Simulation summary

Si10Ta2W3 in C2/m, no. 12 by r²SCAN => density 9.56 g/cm³, energy above competing phases 32 meV/atom, cohesive energy 6.11 eV/atom, states at Fermi level 0.22 per eV per atom
GeSbTe in P3m1, no. 156, temperature: 300, bands: hse06, carriers: electrons, doping: 19 by AMSET without the carriers' screening of phonons (r²SCAN's bands fitted to HSE06's, with spin-orbit coupling) => mobility of electrons at 300 K by AMSET 1035 cm²/(V s), mobility of electrons at 300 K by AMSET along the second-best axis 826 cm²/(V s), share of polar phonons in the pure crystal's scattering of electrons at 300 K 69 %, rate at which polar phonons scatter electrons in the pure crystal at 300 K 7.7 per ps, mobility with 10¹⁹ electrons per cm³ at 300 K by AMSET 872 cm²/(V s), conductivity with 10¹⁹ electrons per cm³ at 300 K by AMSET 1423 S/cm
SSe5 in P2/c, no. 13 by r²SCAN => density 3.91 g/cm³, energy above competing phases 31 meV/atom, cohesive energy 2.57 eV/atom
H4LiPd3 in Pbam, no. 55, (201) face by r²SCAN => work function 4.74 eV
LiGa2Ge2 in I-42d by anisotropic Eliashberg theory in r²SCAN => superconducting temperature by anisotropic Eliashberg theory in r2SCAN 1.3 K
Se2Te in P-1, no. 2 by r²SCAN+rVV10 => formation energy 0.00 eV/atom
AsSe3Tl3 in P2_13, no. 198, temperature: 600, bands: hse06, carriers: holes, doping: 19 by derived from AMSET without the carriers' screening of phonons (r²SCAN's bands fitted to HSE06's, with spin-orbit coupling), and from the phonons' Boltzmann equation (r²SCAN+rVV10) => peak figure of merit with holes at 600 K for the lattice scaled from 300 K 1.35
Al2Ba3O8Th in P2_1, no. 4 by r²SCAN => formation energy -3.38 eV/atom
Sc3Co4Cu in Im-3m by a learned potential, at 300 K with vibrations, on a structure that the potential relaxed and DFT didn't => volume at 300 K with vibrations by a learned potential 14.13 Å³ per atom
FeOF in Pnma by r²SCAN+U => formation energy -1.98 eV/atom
In2O3 in P21/c, no spin by r²SCAN => volume 13.2 Å³/atom [experiment: In2O3 (R-3c): volume 12.61 Å³/atom (diffraction)]
Ca2GeN2 in P4_2/mbc, no. 135 by r²SCAN, from the Fermi surface => mean plasma frequency 0.77 eV
BPt in P-3m1, no. 164, (01-11) face by r²SCAN => work function 5.05 eV
TaWSi4 in P4/mmm, (110) surface by r²SCAN => surface energy 2.40 J/m2
BaBiF4Sr2 in P4/mmm, no. 123, (102) face by r²SCAN => work function 2.72 eV
luzonite-type In0.25Ga0.75N by BSE on r²SCAN => linear dichroism of the N K edge 0.00 Mb, depth of the N K edge's first peak under the conduction band by the Bethe-Salpeter equation -2.6 eV
ordered Hf2In0.5Ga0.5C in Pmma, no. 51 by r²SCAN => volume 16.9 Å³/atom
MgO2V in R-3m, no. 166, temperature: 300 by Boltzmann equation in PET-OMat, on a structure that the potential relaxed and DFT didn't => mean lattice thermal conductivity at 300 K by the Boltzmann equation in a learned potential 23.19 W/(m K), lattice thermal conductivity in its best direction at 300 K by the Boltzmann equation in a learned potential 25.12 W/(m K), lattice thermal conductivity in its worst direction at 300 K by the Boltzmann equation in a learned potential 19.33 W/(m K), ratio of the best direction's lattice thermal conductivity to the worst's at 300 K by the Boltzmann equation in a learned potential 1.30, mean lattice thermal conductivity with one isotope of each element at 300 K by the Boltzmann equation in a learned potential 24.28 W/(m K), mean width of the phonons, as a share of their frequency, at 300 K by the Boltzmann equation in a learned potential 0.85 %
B2BaOs2 in I4/mmm, no. 139, (001) face by r²SCAN => work function 1.97 eV
Ba(IO3)2 in Cc by r²SCAN+rVV10 => calculated least direct gap 3.98 eV
BiTe2 in P-3m1, no. 164 by r²SCAN+D4 => density 7.69 g/cm³, energy above competing phases 130 meV/atom, states at Fermi level 0.71 per eV per atom
O9Pb3Sb4 in R3, no. 146 by r²SCAN => volume 19.0 Å³/atom
Ra2Sb4Si in I-42d, no. 122, temperature: 300, bands: hse06, carriers: electrons, doping: 19 by strained cells' stresses (r²SCAN) => longitudinal modulus, as AMSET was given it 56 GPa
InIrSc2 in Fm-3m, no. 225 by r²SCAN, intrinsic part, bands filled at 300 K => spin Hall conductivity in r2SCAN with the spin along its own flow 0 ħ/e S/cm, spin Hall conductivity in r2SCAN 114 ħ/e S/cm
LiNiPtSb in P4/nmm by GGA-PBEsol => volume 14.2 Å³/atom
Nb6O11V3 in P-3m1, no. 164 by r²SCAN => bulk modulus 217 GPa
Au5Gd3O12 in C2/c, no. 15 by r²SCAN (remark: the magnetic order is undecided) => largest atomic moment 6.87 μB, magnetisation 0.00 T, lead of parallel spins over the best other order -1.2 meV per magnetic atom
La4MgRu in F-43m, no. 216 by r²SCAN => mean ε2 of the transitions between bands from 800 to 2500 nm 57.5, mean absorption of a small sphere in water from 700 to 1350 nm 4.0 μm² per μm³, mean absorption of a small sphere in water from 400 to 700 nm 16.3 μm² per μm³
AgCuHgSnTe4 in I-4, no. 82, temperature: 300 by scattering in proportion to the density of states in r²SCAN with spin-orbit coupling => Seebeck coefficient without doping at 300 K, with scattering in proportion to the density of states -56 μV/K
HgTi2O5 in P-1 by r²SCANh (remark: without LO-TO splitting) => highest zone-center phonon 878 cm-1
ordered LiIn0.5Al0.5 in R-3m, no. 166, (01-12) face by r²SCAN => work function 3.17 eV
As2CsInZn in P2_1/c, no. 14 by a photodiode's simulation (drift-diffusion, with HSE06's gap and carriers and r²SCAN's spectrum) => photodiode bandwidth 8.99 GHz, bandwidth-efficiency product 0.66 GHz, saturation current density 3775.5 A/cm², quantum efficiency at 940 nm 7 %